First-principles data

1. Li2Co12As7 (P-6): PBE V/N 12.8 Å^3/atom
2. Hg4Sb (R-3m): PBEsol density of states within about 0.2 eV of the Fermi energy 0.370 states/eV per atom
3. ordered ZnS$_{0.8}$Se$_{0.2}$ (I-4m2), +2.4% biaxial strain in the (001) plane: PBEsol conduction-band effective mass 0.15 m_e
4. Ti3C2Ge (P63/mmc), +2.4% biaxial strain in the (0001) plane, other dimensions held: PBE mean NN distance 2.253 angstrom, shortest bond length from C to its first coordination sphere 2.119 angstrom, d$_{max}$ from C to its first coordination shell 2.236 angstrom
5. Al3Te4 (Fd-3m): MACE-MPA-0 (machine-learned potential) longitudinal sound speed in the polycrystalline material 3.990 km/s, aggregate shear-wave velocity V$_{S}$ 2.067 km/s, Debye temperature (elastic) 226.1 K
6. 3C-SiC (F-43m): PBEsol calculated minimum direct band gap 4.462 eV; vs experimental value: smallest direct gap = 6.0 eV (cubic, 300 K)
7. orthorhombic CuSe: r2SCAN V/N 19.7 Å^3/atom; vs experimental value: CuSe (P63/mmc): volume = 19.31 Å³/atom (diffraction)
8. ilmenite-type ZnSnO3 (R-3): MACE-MPA-0 (machine-learned potential) V/N 11.9 Å^3/atom
9. Ti2CSi (R-3m), -0.75% biaxial strain in the (10-10) plane: PBEsol a-axis lattice constant 3.030 angstrom, cell length c 19.14 angstrom, density ρ 4.473 g/cm3, mean NN distance 2.238 angstrom, shortest bond length from C to its first coordination sphere 2.092 angstrom, d$_{max}$ from C to its first coordination shell 2.102 angstrom
10. HfC (Fm-3m), on the lattice of NbC: r2SCAN density of states within about 0.2 eV of the Fermi energy 0.120 states/eV per atom
11. Hf$_{3}$CrC$_{2}$N$_{2}$ (P4mm), -1% biaxial strain in the (001) plane: PBE V/N 11.4 Å^3/atom
12. wurtzite GaP: PET-MAD-S 1.6 (machine-learned potential) V/N 20.2 Å^3/atom; vs experimental value: GaP (F-43m): volume = 20.24 Å³/atom (diffraction)
13. Ru$_{5}$Cu$_{2}$Al$_{3}$ (P2/m): PBEsol shortest bond length from Ru to its first coordination sphere 2.540 angstrom, d$_{max}$ from Ru to its first coordination shell 2.981 angstrom
14. Na$_{3}$SbSe$_{3}$ (P2$_{1}$3): PET-OMAD-S (machine-learned potential) V/N 25.1 Å^3/atom
15. PbSiPAs (R3m): LDA V/N 22.5 Å^3/atom
16. Li2ZnTiH8 (P-1), +3% uniaxial strain along [001]: PET-OMat-S (machine-learned potential) (remark: doubtful: it relaxed to a cell whose proportions differ from the given one's by over 8%) V/N 9.8 Å^3/atom
17. K$_{2}$Ge$_{2}$Si$_{2}$O$_{7}$ (P-3m1): PBE conduction-band effective mass 0.63 m_e
18. In$_{4}$Te$_{2}$SeS (Fmm2), -1% biaxial strain in the (010) plane: PBEsol calculated bandgap energy 0.00 eV
19. tetragonal ZrH$_{2}$, at 12 GPa: PW91 V/N 8.5 Å^3/atom; vs experimental value: ZrH2 (I4/mmm) at ambient pressure: volume = 9.09 Å³/atom (diffraction)
20. B3 ZnO: PBEsol calculated bandgap energy 0.54 eV; vs experimental value: band gap = 3.27 eV (zinc blende)
21. CoMnO$_{3}$ (R-3), -1.5% uniaxial strain along [0001]: PET-OMat-S (machine-learned potential) V/N 10.0 Å^3/atom
22. HfSSe (R3m): PBE calculated minimum direct band gap 0.344 eV
23. ZrMoSe2Te2 (Cm), -1% uniaxial strain along [001]: PBEsol density of states within about 0.2 eV of the Fermi energy 0.528 states/eV per atom
24. Hf$_{3}$Zr$_{6}$W$_{4}$Ni (P6$_{3}$/mmc): PBE maximum local spin moment 0.000 μB
25. PbGeSi$_{14}$ (P-42m), -1% biaxial strain in the (100) plane: PBEsol V/N 20.9 Å^3/atom
26. SnSe (Fm-3m), on the lattice of GeSe: PW91 calculated bandgap energy 0.00 eV; vs experimental value: unstrained SnSe (orthorhombic distorted rocksalt): band gap = 0.9 eV
27. AuCl (I4$_{1}$/amd): PBEsol a-axis lattice constant 6.822 angstrom, cell length c 8.486 angstrom, density ρ 7.819 g/cm3; vs experimental value: a = 6.734, c = 8.674 Å (single crystal), density = 7.6 g/cm³
28. ordered AlP$_{0.25}$As$_{0.75}$ (R3m): PBEsol second-order elastic constant C$_{13}$ 40.08 GPa, second-order elastic constant C$_{33}$ 146.9 GPa, second-order elastic constant C$_{44}$ 36.01 GPa, Poisson's ratio (Voigt–Reuss–Hill average) 0.271, empirically predicted hardness H$_{V}$ 6.176 GPa, longitudinal sound speed in the polycrystalline material 6.200 km/s
29. Ta$_{6}$WSi$_{7}$ (C2/m): r2SCAN density ρ 10.91 g/cm3, mean NN distance 2.502 angstrom, a-axis lattice constant 12.02 angstrom, b-axis length 4.730 angstrom, cell length c 7.934 angstrom, β (conventional cell) 98.18 deg
30. CsY2CuS4 (Cmcm): PBEsol (remark: doubtful) hole conductivity effective mass (directional harmonic mean) 0.658 m_e
31. trigonal Se (P3$_{2}$21): HSE06@PBE calculated minimum direct band gap 1.711 eV; vs experimental value: smallest direct gap = 1.95 eV (at an unstated temperature)
32. Se2SiO6 (P21/c): LDA (remark: doubtful) conduction-band effective mass 1.15 m_e